First-principles data

pyrite iridium dioxide was studied in TM, where its mean density of states in a window of roughly ±0.4 eV centred on EF equals 0.630 states/eV per atom. Within r2SCAN, MoTlOF2 (P4/mmm) (P4/mmm order) is found to have a mean density of states in a window of roughly ±0.4 eV centred on EF of 0.450 states/eV per atom, a spin polarization P close to the Fermi level of -42.90 % and a maximum local spin moment of 0.897 μB. Within r2SCAN, tetragonal spinel O₄V₂Zn is found to have a mean density of states in a window of roughly ±0.4 eV centred on EF of 0.459 states/eV per atom and a maximum local spin moment of 1.730 μB. As measured, it has an ordered moment of 0.65 μB (for V, 1.8 K, neutron powder diffraction). Within rev-vdW-DF2, Sn5S7 (P-3m1) (+1.6% biaxial strain in the (0001) plane, other dimensions held) is found to have a mean density of states in a window of roughly ±0.4 eV centred on EF of 0.430 states/eV per atom and an average in-plane stress (tensile positive) of 1.584 GPa. orthorhombic Fe₂NbP₂Zr (Pmn2₁) ([001], [010] shear strain component = +4.5%) was studied in HSE06 (remark: doubtful: the average over energy may be far from the value at the Fermi level itself, and can even change the other way), where its mean density of states in a window of roughly ±0.4 eV centred on EF equals 0.383 states/eV per atom. BaVO3 (P-3m1) was studied in OFR2, where its mean density of states in a window of roughly ±0.4 eV centred on EF equals 0.358 states/eV per atom. monoclinic Ca₃Ga₂Ru₂Sr (Cm) was studied in r2SCAN, where its mean density of states in a window of roughly ±0.4 eV centred on EF equals 0.636 states/eV per atom. Within r2SCAN, rhombohedral Mn₈TaZr₃ (R3m) (ferromagnetic configuration) is found to have a mean density of states in a window of roughly ±0.4 eV centred on EF of 0.916 states/eV per atom, a spin polarization P close to the Fermi level of 29.86 % and a maximum local spin moment of 1.913 μB. Within PBEsol, CaCuP (Amm2) (remark: doubtful: it relaxed to a cell whose proportions differ from the given one's by over 8%) is found to have a mean density of states in a window of roughly ±0.4 eV centred on EF of 0.263 states/eV per atom. Within MS0, trigonal BC₂Hf₆ (P3̄1m) (P3̄1m ordering, 67% unlike pairs) is found to have a mean density of states in a window of roughly ±0.4 eV centred on EF of 0.694 states/eV per atom. Within GFN1-xTB (tight binding), orthorhombic Mo₂Se₈TaW (Imm2) is found to have a mean density of states in a window of roughly ±0.4 eV centred on EF of 0.371 states/eV per atom. orthorhombic dizirconium silicide (Pnma) was studied in mBEEF, where its mean density of states in a window of roughly ±0.4 eV centred on EF equals 0.926 states/eV per atom. Within PBEsol, orthorhombic Cu₂GeSeTe₂ (Cmc2₁) is found to have a mean density of states in a window of roughly ±0.4 eV centred on EF of 0.304 states/eV per atom. Within MS0, hexagonal Cr₃La₂Si (P6₃/mmc) (fixed U₂Cr₃Si cell) is found to have a mean density of states in a window of roughly ±0.4 eV centred on EF of 0.982 states/eV per atom. Within rev-vdW-DF2, orthorhombic MoSe₈Ti₂V (Pmm2) is found to have a mean density of states in a window of roughly ±0.4 eV centred on EF of 0.554 states/eV per atom. Within LDA, trigonal AsCNbZr (P3̄m1) (P3̄m1 ordering, 15% unlike pairs) is found to have a mean density of states in a window of roughly ±0.4 eV centred on EF of 0.380 states/eV per atom.